WTi (space group Pm-3m, cubic), neutral W vacancy (VW), 32-atom cell, Ti-rich; DFT-PBEsol; defect formation energy: 1.92 eV
AlGa2PAs2 (space group Cm, monoclinic); DFT-r2SCAN; volume: 21.9 Å³ per atom
TiRuNiGa (space group P4mm), (110) surface, 8.7 Å film; DFT-PBE; density of states within about 0.2 eV of the Fermi level: 0.503 states/eV per atom
ZrSrO3 (space group Pnma, orthorhombic); DFT-PBE; volume: 14.2 Å³ per atom [lab value: volume 13.79 Å³/atom (diffraction)]
MoW2Si6(0 0 1) (space group C2/m, monoclinic), 8.9 Å film; DFT-r2SCAN; density of states within about 0.2 eV of the Fermi level: 0.413 states/eV per atom
Sc2Ge2S5 (space group P-3m1), sheet, 1 layer; DFT (LDA); cleavage energy: 0.16 J/m²
RuMo(1 1 0) (space group Pm-3m, cubic), 13.2 Å film; DFT-PBEsol (remark: doubtful: the cells may differ in a second way, such as a distortion that only some of them made, so their differences needn't come from the stated change); density of states within about 0.2 eV of the Fermi level: 1.255 states/eV per atom
ThNa (space group Cmmm, orthorhombic); DFT-r2SCAN; density of states within about 0.4 eV of the Fermi level: 1.017 states/eV per atom
Nb2C (space group P-3m1, trigonal), neutral Nb vacancy (VNb), 27-atom cell, C-rich; DFT-PBE; defect formation energy: 3.74 eV
In3Ga3S2Se4 (space group Cm); SevenNet-l3i5+D3(BJ) (machine-learned potential); volume: 26.2 Å³ per atom
W3MoS2Se6 (space group Cm), neutral Mo interstitial, 24-atom cell, from the pure elements; DFT (LDA) (remark: doubtful: it includes the strain energy of another functional's geometry); defect formation energy: 3.17 eV
hexagonal TaSi2(0001), 6.6 Å film; vdW-DF2; work function: 4.19 eV [lab value: TaSi2 (P6222): work function 4.71 eV (298 K)]
GaIn3Sb4 (space group P-43m, cubic); MACE-MPA-0 (machine-learned potential); longitudinal speed of sound in a polycrystal: 3.548 km/s; transverse speed of sound in a polycrystal: 1.873 km/s; elastic Debye temperature: 191.7 K
Hf2CSi (space group Pmn21), (100) surface, 8.0 Å film; DFT-PBEsol; surface energy: 2.30 J/m²
rutile TiO2 (space group P42/mnm), neutral H interstitial, 24-atom cell, O-rich; DFT-PBE (remark: doubtful: it includes the strain energy of another functional's geometry); defect formation energy: 0.57 eV
SnCs2I6(1 1 1) (space group Fm-3m, cubic), 20.9 Å film; DFT (LDA); ionization potential: 5.89 eV [lab value: SnCs2I6 (Fm-3m): ionisation energy 5.94 eV (powder, 300 K, UPS)]